{"compound": "Cs2SnSe3", "space_group": "C2/m", "system": "Sr-on-Cs substitution (Sr(Cs)) (7-fold site), 25% Sr", "method": "rSCAN", "calculated widest gap near the Fermi level [eV]": 0.646, "calculated gap between filled and empty levels [eV]": 0.228}
{"compound": "ZrSSe", "space_group": "C2/m", "method": "PBEsol", "calculated widest gap near the Fermi level [eV]": 0.315, "calculated gap between filled and empty levels [eV]": 0.315, "experimental value": "ZrSSe (alloy, P-3m1): band gap 1.32 eV (optical absorption)"}
{"compound": "dolomite-type MgCdC2O6", "system": "Al-on-C substitution (Al(C)), 1 in 8", "method": "PBE", "calculated widest gap near the Fermi level [eV]": 3.098, "calculated gap between filled and empty levels [eV]": 0.181}
{"compound": "Cd2HgZn2S5", "space_group": "R3m", "system": "neutral S vacancy (V(S)) (next to 3 Cd and 1 Zn), 30-atom cell", "method": "PBE0", "calculated widest gap near the Fermi level [eV]": 2.470, "calculated gap between filled and empty levels [eV]": 2.470}
{"compound": "Sn3SiO8", "space_group": "R-3", "method": "revPBE+D3(BJ)", "calculated widest gap near the Fermi level [eV]": 0.961, "calculated gap between filled and empty levels [eV]": 0.961}
{"compound": "silicon dioxide", "space_group": "P1", "system": "neutral O vacancy (V(O)) (site 4 of 8), 24-atom cell", "method": "PBE", "calculated widest gap near the Fermi level [eV]": 4.917, "calculated gap between filled and empty levels [eV]": 4.917, "experimental value": "undoped SiO2 (phase not stated): band gap 9.0 eV (300 K)"}
{"compound": "Ga8Se5S3", "space_group": "Cm", "method": "PBE0@PBE", "calculated widest gap near the Fermi level [eV]": 2.506, "calculated gap between filled and empty levels [eV]": 2.506}
{"compound": "zinc-blende InP", "space_group": "F-43m", "method": "PBE", "calculated widest gap near the Fermi level [eV]": 0.474, "calculated gap between filled and empty levels [eV]": 0.474, "experimental value": "band gap 1.34 eV (zinc blende, 300 K)"}
{"compound": "In2TeSe", "space_group": "P1", "system": "neutral Te vacancy (site 2 of 4), 32-atom cell", "method": "optB88-vdW", "calculated widest gap near the Fermi level [eV]": 0.503, "calculated gap between filled and empty levels [eV]": 0.503}
{"compound": "Ga2SbAs", "space_group": "Pmm2", "system": "Ge-on-Sb substitution (Ge(Sb)), under -0.8% of biaxial strain in the (100) plane ({110} on the underlying cubic axes), 25% Ge", "method": "r2SCAN", "calculated widest gap near the Fermi level [eV]": 0.328, "calculated gap between filled and empty levels [eV]": 0.000, "experimental value": "undoped GaAs0.5Sb0.5 (alloy, F-43m): band gap 0.81 eV"}
{"compound": "GaAlB4N6", "space_group": "P3m1", "method": "r2SCAN+rVV10", "calculated widest gap near the Fermi level [eV]": 3.617, "calculated gap between filled and empty levels [eV]": 3.617}
{"compound": "Ga4AsP3", "space_group": "P-43m", "method": "PBE", "calculated widest gap near the Fermi level [eV]": 1.340, "calculated gap between filled and empty levels [eV]": 1.340, "experimental value": "GaP0.75As0.25 (alloy, F-43m): band gap 2.12 eV (300 K, indirect, single-crystal epitaxial film, optical measurement)"}
{"compound": "anhydrous lithium hydroxide", "space_group": "P4/nmm", "system": "Pd-on-Li substitution (Pd(Li)), under -1% of biaxial strain in the (001) plane, 1 in 8", "method": "PBE+D3(BJ)", "calculated widest gap near the Fermi level [eV]": 0.893, "calculated gap between filled and empty levels [eV]": 0.225}
{"compound": "CdZnTe2", "space_group": "P3m1", "method": "HSE06@PBE", "calculated widest gap near the Fermi level [eV]": 1.542, "calculated gap between filled and empty levels [eV]": 1.542}
{"compound": "digold trioxide", "space_group": "Fdd2", "system": "neutral O vacancy (V(O)) (2-fold site), 30-atom cell", "method": "HSE06@PBE", "calculated widest gap near the Fermi level [eV]": 1.745, "calculated gap between filled and empty levels [eV]": 1.745}
{"compound": "RbLi2H3", "space_group": "P-3m1", "system": "Mg-on-Li substitution (Mg(Li)), 12.5% Mg", "method": "PBE0", "remark": "doubtful: the moment doesn't fit the electron count, so bands are partly filled on this k-mesh", "calculated widest gap near the Fermi level [eV]": 3.302, "calculated gap between filled and empty levels [eV]": 0.000, "net spin moment of the cell [μB]": 0.750, "largest spin moment on one atom [μB]": 0.042}
{"compound": "ScAl3O6", "space_group": "R3", "method": "HSE06", "calculated widest gap near the Fermi level [eV]": 7.067, "calculated gap between filled and empty levels [eV]": 7.067}
{"compound": "GeSi5N8", "space_group": "I-4", "system": "neutral N vacancy (next to 1 Ge and 2 Si), 28-atom cell", "method": "PBE0@PBE", "calculated widest gap near the Fermi level [eV]": 1.729, "calculated gap between filled and empty levels [eV]": 1.683, "net spin moment of the cell [μB]": 0.999, "largest spin moment on one atom [μB]": 0.167}
{"compound": "GaAlN2", "space_group": "P3m1", "method": "r2SCAN", "calculated widest gap near the Fermi level [eV]": 3.212, "calculated gap between filled and empty levels [eV]": 3.212}
{"compound": "TlGaSSe", "system": "neutral Tl on the Ga site (Tl(Ga)) in a sheet, 36-atom cell", "method": "HSE06@PBE", "calculated widest gap near the Fermi level [eV]": 1.295, "calculated gap between filled and empty levels [eV]": 1.295}
{"compound": "B2Si13Sn15", "space_group": "P1", "system": "middle pair", "method": "r2SCAN", "remark": "doubtful", "calculated widest gap near the Fermi level [eV]": 0.599}
{"compound": "InGaS3", "space_group": "R3c", "method": "r2SCAN", "calculated widest gap near the Fermi level [eV]": 0.831, "calculated gap between filled and empty levels [eV]": 0.831, "experimental value": "InGaS3 (P61): band gap 2.73 eV (imaging spectroscopic ellipsometry)"}
{"compound": "Al3InSb4", "space_group": "P-43m", "system": "Ge-on-Sb substitution (Ge(Sb)), 25% Ge", "method": "PBEsol", "calculated widest gap near the Fermi level [eV]": 0.674, "calculated gap between filled and empty levels [eV]": 0.000}
{"compound": "TaVO5", "space_group": "Pnma", "system": "W substituting for V, 1 in 4", "method": "WC", "calculated widest gap near the Fermi level [eV]": 2.005, "calculated gap between filled and empty levels [eV]": 0.000}